Computed values

FePSe [P21/c], -0.75% [001] uniaxial strain / hybrid DFT (HSE06) / calculated direct band gap 1.410 eV / direction-averaged hole mass mh (harmonic mean) 1.288 m₀ / energy relative to the unstrained structure 0.959 meV/atom / uniaxial stress (tension positive) -2.800 GPa
ErZrBi [P4/nmm], at 1.5 GPa / DFT-PBEsol / a-axis lattice constant 4.372 Å / lattice constant c 8.103 Å / mass density 10.03 g/cc / average nearest-neighbor distance 3.107 Å / shortest Er–neighbor distance in the first coordination shell 3.135 Å / first-shell Er bond distance (max.) 3.485 Å
ScTaPt4Ga2 [P-6m2], at 6 GPa / HSE12s+SOC / mean atomic volume 16.0 Å³/atom
YTaS4 [P2/m] / r2SCAN+D3(BJ)+SOC / E_f -1.64 eV atom⁻¹
FeAl5Cd [Ama2] / DFT (LDA) / electronic DOS in a window of about ±0.4 eV centered on the Fermi energy 0.339 states/eV per atom
Sn3S2Se4 [P3m1] / HSE06+D3(BJ) / calculated energy gap 1.35 eV
o-Ni4B3, at 9 GPa / PET-OMAD-S (machine-learned potential) / mean atomic volume 7.9 Å³/atom [experiment: Ni4B3 (Pnma) at ambient pressure: volume 8.36 Å³/atom (diffraction)]
Pd2HfGe2 [I4/mmm], using the Co2HfGe2 cell parameters / hybrid DFT (HSE06) / electronic DOS in a window of about ±0.2 eV centered on the Fermi energy 0.342 states/eV per atom